Computed values

Compound  Symmetry  Method  Remark  Formation energy [eV atom⁻¹]  experiment
NbTi2CN2  I4mm, No. 107  SevenNet-l3i5 (machine-learned potential)  -  -1.26  -
RuNb2C  P6_3/mmc, No. 194  AM05  doubtful: it includes the strain energy of another functional's geometry  -0.36  -
TlLiGe  F-43m, No. 216  LDA  -  -0.14  -
MgCdSe2  P3m1  PET-OMAD-S (machine-learned potential)  -  -0.89  -
CsCl-type MgRh  Pm-3m  optB88-vdW  -  -0.42  -
MoW2N3  P-6m2, No. 187  LDA  -  -0.62  -
Ga2CS  P6_3/mmc, No. 194  r2SCAN  -  0.23  -
CrB-type calcium monosilicide  Cmcm, No. 63  PBEsol  -  -0.59  formation enthalpy -99.21 kJ/mol (powder, 298 K, Knudsen effusion mass spectrometry and microbalance)
NiTiSi  F-43m, No. 216  PBEsol  -  -0.82  -
Ag2SrSi2  I4/mmm, No. 139  PBEsol  -  -0.36  -
Al2LaGe2  P-3m1, No. 164  PBE+D3(BJ)  doubtful: it includes the strain energy of another functional's geometry  -0.48  -
HgMg2SSe2  I-4m2, No. 119  r2SCAN  doubtful: it includes the strain energy of another functional's geometry  -1.10  -
LiO3Br  R3m  LAK  -  -0.69  LiO3Br (phase not stated): formation enthalpy -356.5 kJ/mol (single crystal)
InAg2Au  P-3m1, No. 164  r2SCAN  -  0.01  -
ordered AlAs0.5Sb0.5  P-4m2, No. 115  PBE+D3(BJ)  -  -0.21  -
RuNbGe2  I-4m2, No. 119  PBE  doubtful: it includes the strain energy of another functional's geometry  -0.08  -
W2VTa  P4/mmm, No. 123  PBEsol  -  -0.04  -
Pd2V  Immm, No. 71  r2SCAN+rVV10  doubtful: it includes the strain energy of another functional's geometry  -0.28  -
ordered Al0.25In0.75P  P-43m, No. 215  PBEsol  -  -0.29  -
In2AlN3  P-3m1  PBE  -  -0.05  -
NbTi3C4  Pm-3m, No. 221  PBE  doubtful: it includes the strain energy of another functional's geometry  -0.88  -
TaZrC2  P4/mmm, No. 123  PET-OMat-S (machine-learned potential)  -  -0.80  -
HfGeN2  R3m, No. 160  PET-OMat-S (machine-learned potential)  doubtful: it relaxed to a cell whose proportions differ from the given one's by over 8%  -0.51  -
ZrCoBi  F-43m  LDA  -  -0.55  -
Cu3AlRh2O6  C2/m  AM05  doubtful: it includes the strain energy of another functional's geometry  -1.08  -
MoSiC2  R3m  r2SCAN+SOC  -  0.22  -
Nb2CS MAX phase  P63/mmc  PBE  doubtful: it includes the strain energy of another functional's geometry  -0.87  -
C15 Zn2Zr  Fd-3m, No. 227  WC  -  -0.31  formation enthalpy -148 kJ/mol (298 K)
Pt2Mo5Ta  P-4m2, No. 115  PET-OMat-S (machine-learned potential)  -  -0.19  -
AgSn3  P-3m1  r2SCAN  -  0.24  -
LiNa5S3  Imm2, No. 44  PET-OMat-S (machine-learned potential)  -  -1.10  -
HfSiC2  P3m1, No. 156  PBEsol  -  -0.06  -